DFT results

Within DFT (r2SCAN), LaIr2Al5 in #71 is found to have a volume of 18.5 Å³ per atom.

Pd4SiP in #62 was studied in DFT (r2SCAN), where its volume equals 14.3 Å³ per atom.

Y2Pd4AlSi3 in #115 was studied in DFT (r2SCAN), where its volume equals 17.3 Å³ per atom.

Within r²SCAN+U+rVV10, MnC2O4·2H2O in C2/c is found to have a volume of 9.3 Å³ per atom. Measurements on it find a volume of 9.98 Å³/atom (diffraction).

Within DFT (r2SCAN), RhPt3Ge2 in #26 is found to have a volume of 15.1 Å³ per atom.

Within DFT (r2SCAN), Pt3Cu2 in #166 is found to have a volume of 14.0 Å³ per atom.

Within DFT (r2SCAN), Hf5VRh4 in #123 is found to have a volume of 17.4 Å³ per atom.

Ca2LaPt3 in #65 was studied in DFT (r2SCAN), where its volume equals 22.1 Å³ per atom.

Within r²SCAN+U, Na3Li3MnCl8 in R-3m is found to have a volume of 20.6 Å³ per atom.

Ti5Au2C3 in #166 was studied in DFT (r2SCAN), where its volume equals 13.1 Å³ per atom.

CuMnNp2O8 in #65 was studied in DFT (r2SCAN), where its volume equals 12.1 Å³ per atom.

Pr2Zn5Sn in #63 was studied in DFT (r2SCAN), where its volume equals 20.9 Å³ per atom. In experiments on it, the volume is 21.02 Å³/atom (200 K, diffraction).

Within DFT (r2SCAN), Zr4GaSnN2 in P-6m2 is found to have a volume of 16.7 Å³ per atom.

K4CuSi2O7 in #2 was studied in DFT (r2SCAN), where its volume equals 16.7 Å³ per atom.

Sr13Al6Ge8O in C2/m was studied in DFT (r2SCAN), where its volume equals 28.6 Å³ per atom.

Within r²SCAN+rVV10, GeTeCl2 in #52 is found to have a volume of 31.6 Å³ per atom.